With r²SCAN, we obtain for GaBiTa2O8 (gallium bismuth tantalum oxide) (#8) (in the InGaTa2O8 lattice) a hole conductivity effective mass (directional harmonic mean) of 3.137 m₀.
With PBEsol, we obtain for iron distannide (#140) (biaxial ε∥ = -1.6%, (001) plane) a cell volume per atom of 17.7 Å^3/atom. Experiment gives unstrained FeSn2 (I4/mcm) a volume of 18.92 Å³/atom (295 K, diffraction).
Calculations on W (Pm-3n) (-0.5% uniaxial strain along [110]) with LDA (remark: doubtful) yield a N(E) within ~0.2 eV of EF of 0.370 states/eV per atom.
Calculations on Mg3Nb6O11 (magnesium niobium oxide) (#164) with MGGAC yield a calculated lowest direct band-gap energy E_dir of 1.096 eV.
Calculations on Mg3In2Sn3 (Immm) with SG4 yield a formation energy from the elements of -0.15 eV per atom.
Calculations on intermetallic PtNiCuAl (#47) with PET-OMat-S (machine-learned potential) (remark: without LO-TO splitting) yield a highest-frequency Γ mode without LO–TO splitting of 290 1/cm.
With BEEF-vdW, we obtain for ScTaN2O (#99) a CBM effective mass of 0.37 m₀.
With TM, we obtain for intermetallic Sc4RuCo2Zn (#166) a calculated energy band gap of 0.00 eV.
With r²SCAN, we obtain for In4SnSb2Se (#121) an elastic stiffness constant C44 of 26.10 GPa, a ν_VRH of 0.294, a longitudinal wave velocity of the polycrystalline aggregate of 3.538 km s⁻¹, a S-wave velocity of the polycrystalline material of 1.912 km s⁻¹ and an elastic-constant Debye temperature TD of 195.6 K.
Calculations on Co2NiAl4 (R-3m) with WC yield a N(E) within ~0.2 eV of EF of 0.420 states/eV per atom.
With EAM (force field), we obtain for W2CoAl3 (R-3m) (-1.5% biaxial strain in the (0001) plane) (remark: doubtful: it relaxed to a cell whose proportions differ from the given one's by over 8%) a ΔE vs. the undeformed cell of 5.760 meV per atom and a ⟨σ∥⟩ (tension positive) of -4.083 GPa.
With r²SCAN, we obtain for delafossite copper gallium oxide (#166) (+0.75% [11-20] uniaxial strain) a cell volume per atom of 11.0 Å^3/atom. Experimentally, unstrained CuGaO2 (R-3m) has a volume of 11.32 Å³/atom (diffraction).